Q: What does BLYP give for BiMgKF6 (P312, #149) (P = 3 GPa)?
A: The mean electron mass is 1.41 m_e.

Q: What does hybrid DFT (HSE06) give for Ga4CdSb4S (R3m, #160) (+1.6% uniaxial deformation along [11-20])?
A: The lattice constant a is 4.316 Å, the lattice constant c is 52.49 Å, the density is 5.303 g/cm³, the mean distance to the nearest neighbour is 2.580 Å, the shortest distance from Ga to its first shell of neighbours is 2.319 Å and the longest distance from Ga to its first shell of neighbours is 2.667 Å.

Task: estimate the DFT (PBEsol) result for CoCaGe (P4/nmm, #129) (P = 3 GPa).
Answer: volume 17.5 Å³/atom

Q: What does DFT (PBEsol) give for NiPd3Fe4 (I4/mmm, #139) (-1.6% isotropic strain within the (001) plane)?
A: The density of states within about 0.2 eV of the Fermi level is 0.632 states/eV per atom, the spin polarisation near the Fermi level is -46.55 %, the largest spin moment on one atom is 2.786 μB, the energy relative to the unstrained cell is 6.265 meV/atom and the mean in-plane stress, positive in tension is -4.847 GPa.

Task: estimate the DFT (PBEsol) result for RuW (Pm-3m, #221) (remark: doubtful: the cell is unstable against strain in DFT).
Answer: elastic constant C11 31.57 GPa, elastic constant C12 455.4 GPa and elastic constant C44 97.98 GPa

Task: estimate the DFT (PBEsol) result for cubic BiAgCs2Br6 (-1.2% isotropic strain within the (001) plane).
Answer: hole mass (harmonic mean over directions) 0.322 m_e, energy relative to the unstrained cell 1.789 meV/atom and mean in-plane stress, positive in tension -0.676 GPa

Task: estimate the PBEsol+D3 result for SnInO3 (P-31m, #162) ((0001) in-plane biaxial strain of -2.4%, no out-of-plane cell relaxation).
Answer: energy relative to the unstrained cell 13.95 meV/atom and mean in-plane stress, positive in tension -5.738 GPa

Task: estimate the r²SCAN+rVV10 result for PtSnTiSe6 (Cm, #8) (cell parameters taken from TiSnPtS6).
Answer: mean distance to the nearest neighbour 2.508 Å and mean distance from the Se site to its 3 nearest neighbours 2.560 Å

Task: estimate the hybrid DFT (HSE06) result for InGaTa2O8 (Cm).
Answer: theoretical smallest direct gap 6.102 eV

Task: estimate the MS-B86bl result for Cu3SbTe4 (I-42m, #121).
Answer: density of states within about 0.2 eV of the Fermi level 0.323 states/eV per atom

Q: What does DFT (PBEsol) give for Au2Cu3NiGa2 (Amm2)?
A: The volume is 13.5 Å³/atom.

Task: estimate the r²SCAN+rVV10 result for C4H4AlI3N2 (P-1, #2) (cell parameters taken from C4H4GaI3N2) (remark: doubtful).
Answer: hole mass (harmonic mean over directions) 2.052 m_e

Q: What does DFT (PBEsol) give for CdZnSi2As4 (I-4, #82) (remark: without LO-TO splitting)?
A: The top optical phonon is 390 cm-1.

Q: What does PET-OMat-S (machine-learned potential) give for SrFe2HfO6 (P-6m2)?
A: The volume is 14.3 Å³/atom.

Q: What does HISS give for Al4Pd2Mn (R-3m, #166) (nonmagnetic calculation)?
A: The density of states within about 0.4 eV of the Fermi level is 0.330 states/eV per atom.

Task: estimate the PET-OMat-S (machine-learned potential) result for SmNaCs2Cl6 (Fm-3m, #225).
Answer: energy of formation -2.31 eV/atom

Q: What does HISS give for Cd2Cu2Ba2Te5 (P1, #1) (56% unlike-species pairs, P1 ordering)?
A: The theoretical band gap is 1.60 eV.

Task: estimate the TM result for Cs2Cd2PBi (P4mm, #99).
Answer: volume 32.7 Å³/atom

Task: estimate the PBEsol+SOC result for PrKS2 (R-3m, #166) (remark: doubtful: the cells may be in different spin or electronic states, so their differences needn't come from the stated change).
Answer: density of states within about 0.2 eV of the Fermi level 1.795 states/eV per atom

Q: What does MS1 give for WC (P6_3/mmc, #194)?
A: The density of states within about 0.2 eV of the Fermi level is 0.267 states/eV per atom and the energy relative to the WC type structure is 215.2 meV/atom.

Task: estimate the BEEF-vdW result for BiPtS (P2_13, #198) (remark: without LO-TO splitting).
Answer: top optical phonon 235 cm-1

Q: What does DFT-LDA give for SrB2PbSe6 (R-3, #148)?
A: The theoretical band gap is 0.00 eV.

Task: estimate the hybrid DFT (HSE06) result for MgLa2CoC (P4/mmm).
Answer: theoretical band gap 0.00 eV

Q: What does vdW-DF3-opt1 give for C4H8N2O3 (P2_1, #4) (P = 2 GPa)?
A: The hole mass (harmonic mean over directions) is 2.281 m_e.

Task: estimate the PET-MAD-S 1.6 (machine-learned potential) result for Sc2GaN3 (Amm2, #38).
Answer: energy of formation -1.50 eV/atom

Task: estimate the DFT (PBEsol) result for Al6NP4As (P3m1, #156).
Answer: theoretical smallest direct gap 0.191 eV

Task: estimate the DFT (PBEsol) result for Sr12Ag2MgIn (Cmmm).
Answer: volume 41.3 Å³/atom

Task: estimate the OFR2 result for InB5AsSb5 (P3m1, #156).
Answer: volume 19.6 Å³/atom

Q: What does DFT (r2SCAN) give for ordered Mo3Sn0.5Si0.5 (P4/mmm, #123)?
A: The volume is 15.7 Å³/atom.

Q: What does DFT (PBEsol) give for hexagonal WO3 (P6/mmm)?
A: The volume is 15.1 Å³/atom.
In experiments on WO3 (P6/mmm), the volume is 14.99 Å³/atom (diffraction).

Q: What does DFT (PBEsol) give for Ge4SO7 (R3, #146)?
A: The median energy of the optical transitions is 4.958 eV.

Q: What does rigid-ion Morse (force field) give for LiNbO3-type TiZnO3 (+3.6% uniaxial deformation along [0001])?
A: The volume is 10.3 Å³/atom.